Computed values

crystal; space group; case; functional; computed smallest direct gap [eV]; expt.
orthorhombic N2SiZn(100) surface; -; 7.9 Å film; PBE; 1.996; -
O2Ti-II(001) surface; Pbcn; 12.2 Å film; LDA; 2.408; bulk O2Ti (anatase, I41/amd): smallest direct gap 3.5 eV
Ge3SSeTe; Cm; -; HSE06; 0.956; -
InGaN2; P3m1; (11-20) surface, 5.0 Å film; HSE06@PBE; 1.616; In0.5Ga0.5N (alloy, wurtzite, P63mc): band gap 1.75 eV (film, 295 K, optical absorption)
TeZn; -; (10-10) thin film, about 11 Å thick, with S for the outermost Te; HSE06@PBE; 2.278; -
Cl2Ga(001) surface; Pnna; 9.5 Å film; WC; 3.820; -
wurtzite SiGe; P63mc; (10-10) surface, 6.8 Å film, hydrogen-capped; GLLB-SC; 1.694; -
C2SiTi(11-20) surface; P3m1; 9.7 Å film; HSE03; 1.510; -
AsIn3PSb; Imm2; -; HSE06; 0.439; -
Ge3Si2Sn(010) surface; Imm2; 6.1 Å film, hydrogen-capped; HSE06@PBE; 1.645; -
BN; P-6m2; freestanding sheet, 2 layers; r2SCAN; 5.154; BN (hexagonal (layered), P63/mmc): smallest direct gap 6.42 eV (film, 300 K, photocurrent excitation spectroscopy)
AlAsGa2Sb2(11-20) surface; P3m1; 6.5 Å film; revPBE; 0.466; -
Mg5S4Te; I-4m2; -; PBEsol; 1.879; -
Mg3NP(100) surface; Pnma; 11.8 Å film; PBE; 1.155; -
InS; P-6m2; -; HSE06+D3(BJ); 1.626; InS (orthorhombic, Pnnm): smallest direct gap 2.58 eV (single crystal, 10 K, optical absorption)
moganite (O2Si); -; (001)-oriented surface, 13.7 Å film; HSE06@PBE; 3.946; bulk O2Si (P42/mnm): optical gap 8.75 eV (single crystal, 290 K, optical absorption threshold)